Computed values

rock-salt magnesium selenide (Fm-3m, #225), shear strain of +5.4% between the [110] and [001] directions; DFT-PBEsol; shear modulus (VRH average): 44.24 GPa; VRH Young's modulus: 108.2 GPa; energy relative to the unstrained structure: 7.920 meV per atom; shear stress: 2.322 GPa; ν (Hill average): 0.223
Al2LaCu3O6 (C2/m, #12); SevenNet-l3i5 (machine-learned potential); shear modulus (VRH average): 54.38 GPa; VRH Young's modulus: 143.9 GPa; highest zone-center phonon frequency of the computed cell: 735.1 cm-1; ν (Hill average): 0.323; polycrystalline longitudinal elastic wave velocity v_l: 6.234 km s⁻¹; aggregate shear-wave velocity V_S: 3.184 km s⁻¹
rock-salt caesium chloride; PET-OMAD-S (machine-learned potential); shear modulus (VRH average): 6.57 GPa; VRH Young's modulus: 17.13 GPa; single-crystal elastic constant C11: 33.14 GPa; single-crystal elastic constant C12: 5.32 GPa; single-crystal elastic constant C44: 3.76 GPa; ν (Hill average): 0.304 [observed: CsCl (Pm-3m): shear modulus 10 GPa, Young's modulus 25 GPa; CsCl (cubic, Pm-3m): Poisson's ratio 0.27 (polycrystal, 293 K)]
Y4As3P (Pm-3m, #221); DFT-PBEsol; shear modulus (VRH average): 56.75 GPa; VRH Young's modulus: 139.2 GPa; highest zone-center phonon frequency of the computed cell: 237.7 cm-1; ΔH_mix relative to YAs (Fm-3m) and YP (Fm-3m): 7.106 meV per atom; ν (Hill average): 0.226; polycrystalline longitudinal elastic wave velocity v_l: 5.429 km s⁻¹
perovskite KMgF3 (Pm-3m); DFT-PBEsol; shear modulus (VRH average): 47.95 GPa; VRH Young's modulus: 118.5 GPa; single-crystal elastic constant C11: 142.1 GPa; single-crystal elastic constant C12: 41.05 GPa; single-crystal elastic constant C44: 46.30 GPa; highest zone-center phonon frequency of the computed cell: 499.8 cm-1 [observed: shear modulus 48.75 GPa (perovskite, single crystal, 293 K, Hill average of single-crystal constants, ultrasonic pulse), C11 138.5 GPa (298 K, ultrasonic pulse superposition), C12 43.6 GPa, C44 50 GPa (298 K, ultrasonic pulse superposition)]
VNbB (P3m1, #156); PET-OMAD-S (machine-learned potential) (remark: doubtful: the cell is unstable against strain in DFT); shear modulus (VRH average): 76.02 GPa; VRH Young's modulus: 199.2 GPa; single-crystal elastic constant C11: 322.3 GPa; single-crystal elastic constant C12: 103.6 GPa; single-crystal elastic constant C13: 100.7 GPa; single-crystal elastic constant C33: 318.8 GPa
AlSc3N4 (Imm2, #44); PET-OMAD-S (machine-learned potential); shear modulus (VRH average): 76.43 GPa; VRH Young's modulus: 199.2 GPa; highest zone-center phonon frequency of the computed cell: 690.2 cm-1; ν (Hill average): 0.303; polycrystalline longitudinal elastic wave velocity v_l: 8.595 km s⁻¹; aggregate shear-wave velocity V_S: 4.569 km s⁻¹
Co4GeSi3 (R3, #146); DFT-PBEsol; shear modulus (VRH average): 116.1 GPa; VRH Young's modulus: 297.5 GPa; single-crystal elastic constant C11: 382.0 GPa; single-crystal elastic constant C12: 147.9 GPa; single-crystal elastic constant C13: 148.8 GPa; single-crystal elastic constant C33: 385.2 GPa
Zn3CdO4 (Pm-3m); DFT-PBEsol; shear modulus (VRH average): 60.17 GPa; VRH Young's modulus: 161.8 GPa; highest zone-center phonon frequency of the computed cell: 538.1 cm-1; ν (Hill average): 0.344; polycrystalline longitudinal elastic wave velocity v_l: 5.933 km s⁻¹; aggregate shear-wave velocity V_S: 2.892 km s⁻¹
WTa3C2 (P3m1, #156); PET-MAD-S 1.6 (machine-learned potential); shear modulus (VRH average): 126.3 GPa; VRH Young's modulus: 327.1 GPa; single-crystal elastic constant C11: 447.3 GPa; single-crystal elastic constant C12: 158.0 GPa; single-crystal elastic constant C13: 177.9 GPa; single-crystal elastic constant C33: 474.1 GPa
CsAu (Pm-3m), +0.5% biaxial strain in the (001) plane; DFT-PBEsol; shear modulus (VRH average): 8.18 GPa; VRH Young's modulus: 20.79 GPa; energy relative to the unstrained structure: 0.038 meV per atom; mean in-plane stress σ_∥ (positive = tensile): 0.107 GPa; ν (Hill average): 0.270
Cd3MgO4 (Pm-3m, #221); DFT-PBEsol; shear modulus (VRH average): 58.22 GPa; VRH Young's modulus: 154.4 GPa; highest zone-center phonon frequency of the computed cell: 429.5 cm-1; ν (Hill average): 0.326; polycrystalline longitudinal elastic wave velocity v_l: 5.626 km s⁻¹; aggregate shear-wave velocity V_S: 2.856 km s⁻¹
Pb4SeS3 (Pm-3m); PET-OMAD-S (machine-learned potential); shear modulus (VRH average): 24.62 GPa; VRH Young's modulus: 63.99 GPa; highest zone-center phonon frequency of the computed cell: 100.6 cm-1; ΔH_mix relative to PbSe (Fm-3m) and PbS (Fm-3m): 8.498 meV per atom; ν (Hill average): 0.300; polycrystalline longitudinal elastic wave velocity v_l: 3.304 km s⁻¹
L11 CuNi (R-3m, #166); PET-OMAD-S (machine-learned potential); shear modulus (VRH average): 75.84 GPa; VRH Young's modulus: 200.8 GPa; single-crystal elastic constant C11: 327.4 GPa; single-crystal elastic constant C12: 136.8 GPa; single-crystal elastic constant C13: 111.4 GPa; single-crystal elastic constant C33: 334.0 GPa [observed: Cu0.5Ni0.5 (alloy, Fm-3m): Young's modulus 200 GPa (film, homogeneous annealed foil, (111) texture, in-plane, microtensile test)]
ZnMgSe2 (P-4m2, #115); DFT-PBEsol; shear modulus (VRH average): 19.83 GPa; VRH Young's modulus: 53.17 GPa; single-crystal elastic constant C11: 90.30 GPa; single-crystal elastic constant C12: 28.78 GPa; single-crystal elastic constant C13: 47.12 GPa
RuVSi (F-43m, #216); PET-OMAD-S (machine-learned potential); shear modulus (VRH average): 39.07 GPa; VRH Young's modulus: 110.1 GPa; single-crystal elastic constant C11: 242.0 GPa; single-crystal elastic constant C12: 181.3 GPa; single-crystal elastic constant C44: 46.26 GPa; ν (Hill average): 0.409
Li2PdO2 (Immm); DFT-PBEsol; shear modulus (VRH average): 46.53 GPa; VRH Young's modulus: 120.7 GPa; ν (Hill average): 0.297; polycrystalline longitudinal elastic wave velocity v_l: 5.720 km s⁻¹; aggregate shear-wave velocity V_S: 3.074 km s⁻¹
Zr2CN (P4/mmm); PET-OMAD-S (machine-learned potential); shear modulus (VRH average): 152.3 GPa; VRH Young's modulus: 374.5 GPa; single-crystal elastic constant C11: 427.1 GPa; single-crystal elastic constant C12: 170.5 GPa; single-crystal elastic constant C13: 94.71 GPa; single-crystal elastic constant C33: 502.0 GPa
Al2NP (R3m, #160); vdW-DF-C09; shear modulus (VRH average): 55.04 GPa; VRH Young's modulus: 141.7 GPa; single-crystal elastic constant C11: 181.0 GPa; single-crystal elastic constant C12: 62.99 GPa; single-crystal elastic constant C13: 64.43 GPa; single-crystal elastic constant C33: 265.5 GPa
AlB2N2P (P3m1, #156); PET-OMat-S (machine-learned potential); shear modulus (VRH average): 66.76 GPa; VRH Young's modulus: 179.8 GPa; single-crystal elastic constant C11: 306.6 GPa; single-crystal elastic constant C12: 154.1 GPa; single-crystal elastic constant C13: 63.68 GPa; single-crystal elastic constant C33: 608.2 GPa
Sr2CaNBi (P4/mmm, #123); DFT-PBEsol; shear modulus (VRH average): 42.19 GPa; VRH Young's modulus: 99.14 GPa; highest zone-center phonon frequency of the computed cell: 386.5 cm-1; ν (Hill average): 0.175; polycrystalline longitudinal elastic wave velocity v_l: 4.387 km s⁻¹; aggregate shear-wave velocity V_S: 2.754 km s⁻¹
Al5CuRuW (P4/mmm, #123); DFT-r2SCAN; shear modulus (VRH average): 108.3 GPa; VRH Young's modulus: 267.3 GPa; single-crystal elastic constant C11: 270.6 GPa; single-crystal elastic constant C12: 136.6 GPa; single-crystal elastic constant C13: 99.95 GPa; single-crystal elastic constant C33: 293.6 GPa
B1 barium monotelluride; DFT-PBEsol; shear modulus (VRH average): 17.84 GPa; VRH Young's modulus: 45.16 GPa; single-crystal elastic constant C11: 78.39 GPa; single-crystal elastic constant C12: 8.99 GPa; single-crystal elastic constant C44: 11.04 GPa
ZnCd2SeTe2 (I-4m2, #119); Stillinger-Weber (force field); shear modulus (VRH average): 22.58 GPa; VRH Young's modulus: 58.69 GPa; single-crystal elastic constant C11: 82.44 GPa; single-crystal elastic constant C12: 28.01 GPa; single-crystal elastic constant C13: 36.23 GPa; single-crystal elastic constant C33: 72.96 GPa
Ga3PSb2 (Imm2, #44); PET-OMAD-S (machine-learned potential); shear modulus (VRH average): 32.18 GPa; VRH Young's modulus: 81.11 GPa; ν (Hill average): 0.260; hardness (Vickers, empirical estimate): 4.859 GPa; polycrystalline longitudinal elastic wave velocity v_l: 4.334 km s⁻¹; aggregate shear-wave velocity V_S: 2.467 km s⁻¹
Pb2MgS2Se (I4/mmm, #139); PET-OMAD-S (machine-learned potential); shear modulus (VRH average): 16.71 GPa; VRH Young's modulus: 45.27 GPa; single-crystal elastic constant C11: 87.23 GPa; single-crystal elastic constant C12: 51.75 GPa; single-crystal elastic constant C13: 19.90 GPa; single-crystal elastic constant C33: 110.3 GPa
copper disulphide (Pa-3, #205); PET-OMAD-S (machine-learned potential); shear modulus (VRH average): 29.89 GPa; VRH Young's modulus: 80.91 GPa; single-crystal elastic constant C11: 117.0 GPa; single-crystal elastic constant C12: 79.69 GPa; single-crystal elastic constant C44: 40.97 GPa; ν (Hill average): 0.354
antifluorite rubidium sulphide, (001)-plane biaxial strain: -0.8%; DFT-PBEsol; shear modulus (VRH average): 8.12 GPa; VRH Young's modulus: 21.36 GPa; energy relative to the unstrained structure: 1.049 meV per atom; mean in-plane stress σ_∥ (positive = tensile): -0.287 GPa; ν (Hill average): 0.315
ZrHfCN (P3m1, #156); SevenNet-l3i5 (machine-learned potential); shear modulus (VRH average): 120.3 GPa; VRH Young's modulus: 308.7 GPa; single-crystal elastic constant C11: 410.6 GPa; single-crystal elastic constant C12: 154.7 GPa; single-crystal elastic constant C13: 134.9 GPa; single-crystal elastic constant C33: 465.6 GPa
α-strontium; DFT-r2SCAN; shear modulus (VRH average): 5.97 GPa; VRH Young's modulus: 15.38 GPa; single-crystal elastic constant C11: 15.26 GPa; single-crystal elastic constant C12: 10.61 GPa; single-crystal elastic constant C44: 10.98 GPa; ν (Hill average): 0.289 [observed: shear modulus 6.03 GPa (α (A1), 298 K), Young's modulus 15.69 GPa (fcc), C11 17 GPa (from measured phonon spectra), C12 9.9 GPa (single crystal, 298 K), C44 9.9 GPa (from measured phonon spectra), Poisson's ratio 0.28 (fcc, polycrystal)]
AlAgTi (I4mm, #107); MACE-MPA-0 (machine-learned potential); shear modulus (VRH average): 53.74 GPa; VRH Young's modulus: 139.6 GPa; single-crystal elastic constant C11: 186.1 GPa; single-crystal elastic constant C12: 69.85 GPa; single-crystal elastic constant C13: 97.49 GPa; single-crystal elastic constant C33: 140.6 GPa
TiMoC (P3m1); PET-OMat-S (machine-learned potential) (remark: doubtful: the cell is unstable against strain in DFT); shear modulus (VRH average): 87.70 GPa; VRH Young's modulus: 231.0 GPa; single-crystal elastic constant C11: 396.7 GPa; single-crystal elastic constant C12: 121.3 GPa; single-crystal elastic constant C13: 122.0 GPa; single-crystal elastic constant C33: 368.2 GPa